Calculated properties

[HSE06] β-Lu2O7Si2, temperature: 300: κ_L along c at 300 K (HSE06, phonon BTE) = 10.41 W/(m·K) [expt.: thermal conductivity 8.7 W/(m K) (polycrystal, 295 K, steady-state thermoreflectance)]
[HSE06] chalcopyrite CuGaS2, temperature: 300: κ_L along c at 300 K (HSE06, phonon BTE) = 10.18 W/(m·K) [expt.: thermal conductivity 9.3 W/(m K) (295 K)]
[HSE06] MgCdTe2 (space group P-4m2), temperature: 300: κ_L along c at 300 K (HSE06, phonon BTE) = 5.72 W/(m·K)
[HSE06] melilite-type Be2O7SiY2, temperature: 300: κ_L along c at 300 K (HSE06, phonon BTE) = 7.60 W/(m·K)